HSE12+SOC predicts that LuHf2In5 in Cmmm has a volume of 22.6 Å³/atom.

PBEsol predicts that Rh3GeBi2 in Cmc2_1 has a volume of 18.6 Å³/atom.

r2SCAN predicts that Sc4TlIn3Se8 in R-3m has a volume of 25.7 Å³/atom.

PBEsol gives CsCl-type SmRh a volume of 20.0 Å³/atom. Experimentally, it has a volume of 20.82 Å³/atom (diffraction).

HISS gives PdPtSi4 in Fdd2 a volume of 15.6 Å³/atom.

MEAM (force field) predicts that CoPt in R3m has a volume of 13.4 Å³/atom. As measured, CoPt (P4/mmm) has a volume of 13.34 Å³/atom (diffraction).

PBEsol predicts that NiPtBi2 in P-3m1 has a volume of 20.8 Å³/atom.

PET-OMat-S (machine-learned potential) gives Ni2AgAl3 in P3m1 a volume of 14.1 Å³/atom.

PBEsol predicts that ordered Zr0.5Ti0.5CoNiZn in P-4m2 has a volume of 12.6 Å³/atom.

OFR2 gives La2YLuO6 in R3 a volume of 15.4 Å³/atom.

HSE06 predicts that In3Al6B2C in C2/m has a volume of 17.4 Å³/atom.

PBEsol gives ScTi2Co3 in P4/mmm a volume of 13.4 Å³/atom.